First-principles data

Compound & Symmetry & Method & Remark & Result & measured \\
\hline
Ti2C & Fd-3m & r2SCAN & - & ΔH$_{f}$ -0.75 eV per atom & - \\
Cd$_{2}$GeSiP$_{4}$ & #82 & r2SCAN & - & high-frequency dielectric constant ε$_{∞}$ (r2SCAN) 10.15 & - \\
NaRb$_{2}$AsF$_{6}$ & #225 & r2SCAN & - & shear modulus 24 GPa; elastic modulus (E) 62 GPa & - \\
CdDyCsSe$_{3}$ & #63 & r2SCAN+rVV10 & 4f moments left out & magnetic moment per atom 0.00 μB per atom & - \\
Bi$_{2}$Pb$_{4}$Te$_{7}$ & #166 & r2SCAN & - & ΔH$_{f}$ -0.41 eV per atom & - \\
GaNbCo$_{2}$ & #225 & r2SCAN+rVV10 & - & maximum local magnetic moment 1.17 Bohr magnetons; J$_{s}$ 0.45 T; absolute spin polarisation at the Fermi level 100 %; energy by which FM order is favored over the best competing order 125 meV per magnetic atom & saturation moment per atom 0.4475 μB (10 K, magnetization) \\
V3P & P42/n & r2SCAN & - & magnetic moment per atom 0.00 μB per atom & - \\
CoFeB & #69 & r2SCAN & - & cell volume per atom 8.8 Å³/atom & - \\